Computed values

Hg3Zn3SeTe5 [P3m1], under biaxial strain of +0.5% in the (0001) plane by WC => average volume per atom 30.1 Å3/atom
MgHgPBr [R3m] by PET-OMat-S (machine-learned potential) => average volume per atom 29.7 Å3/atom
MgCo2Sn2S2 [C2/m], -1.5% biaxial strain in the (001) plane by PET-OMat-S (machine-learned potential) => average volume per atom 17.5 Å3/atom
CdAl11 [Amm2] by PET-OMat-S (machine-learned potential) => average volume per atom 17.2 Å3/atom
TiSiC2 [P3m1], P3m1 ordering, 38% unlike pairs by PET-OMat-S (machine-learned potential) => average volume per atom 11.9 Å3/atom
B32 LiIn by DFT (r2SCAN) => average volume per atom 19.8 Å3/atom; vs expt.: volume 19.53 Å³/atom (diffraction)
VNb5N6 [P-6m2] by DFT-PBE => average volume per atom 10.4 Å3/atom
Ba2SnRuO6 [C2/m] by DFT-PBE => average volume per atom 14.3 Å3/atom
Ru5Pt [P-6m2], under biaxial strain of +0.75% in the (0001) plane by DFT-PBE => average volume per atom 14.2 Å3/atom
HfCoNiSi2 [Cccm] by DFT-PBEsol => average volume per atom 13.1 Å3/atom
K2CaC2O6 [R-3m], -3% biaxial strain in the (0001) plane by DFT (r2SCAN) => average volume per atom 13.4 Å3/atom; vs expt.: unstrained K2CaC2O6 (R-3m): volume 13.80 Å³/atom (diffraction)
TiTa2WAl8 [Imm2] by PET-OMAD-S (machine-learned potential) => average volume per atom 15.5 Å3/atom
SrAl2HfO6 [R32] by DFT-PBEsol => average volume per atom 10.2 Å3/atom
ordered Cd0.25Zn0.75S [P3m1], +2.4% axial strain in the [0001] direction by MACE-MPA-0 (machine-learned potential) => average volume per atom 21.9 Å3/atom
ordered CdSnSe1.5S0.5 [I4/mmm], under 1 GPa pressure by DFT (r2SCAN) => average volume per atom 24.0 Å3/atom
FeCoB [Fmmm] by DFT-PBE => average volume per atom 8.9 Å3/atom